Simulation summary

[PBEsol] Ce3ZrO8 (#12), -0.75% (100) biaxial strain: volume per atom = 12.4 Å^3/atom
[PBEsol] SnSSe, sheet, on the lattice of WSSe: average nearest-neighbor distance = 2.620 angstrom, vertical distance between the top and bottom atoms = 3.842 angstrom, average Sn-site bond length (6 nearest neighbors) = 2.673 angstrom
[PW91] NaCl-type indium monoarsenide: K0 = 62 GPa [experiment: bulk modulus 40.6 GPa (6-coordinate, high-pressure phase)]
[SevenNet-0 (machine-learned potential)] Mn2PAs (Pmc21), +1.5% biaxial strain in the (001) plane, other dimensions held: E_strained − E_unstrained = 4.494 meV/atom, average in-plane stress (tensile positive) = 3.520 GPa
[PBE] Mg2Al2O5 (#2): volume per atom = 11.2 Å^3/atom
[PBE+U] Na2MnV2O7 (#113): a = 8.530 angstrom, lattice constant c = 5.269 angstrom
[LDA] Ti2HfCN2 (#156), +2% (0001) biaxial strain: mean density of states in a window of roughly ±0.2 eV centred on EF = 0.343 states/eV per atom, E_strained − E_unstrained = 13.38 meV/atom, average in-plane stress (tensile positive) = 10.57 GPa
[PET-OMAD-S+D3(BJ) (machine-learned potential)] PbSnO2 (#129): wavenumber of the lowest-lying optical phonon at the Brillouin zone centre (negative if imaginary) = 43.93 cm-1
[PBE] GaAl2P3 (Cmc21), Cmc21 order with 33% unlike pairs: volume per atom = 20.9 Å^3/atom
[MACE-MPA-0+D3(BJ) (machine-learned potential)] LiInO2 (P41212): E_f = -1.86 eV/atom
[r2SCAN] ThGeSe (#139), uniaxially strained by +1.2% along [100]: volume per atom = 24.4 Å^3/atom
[PBEsol] alpha-Zr (P63/mmc): volume per atom = 22.5 Å^3/atom [experiment: volume 23.28 Å³/atom (diffraction)]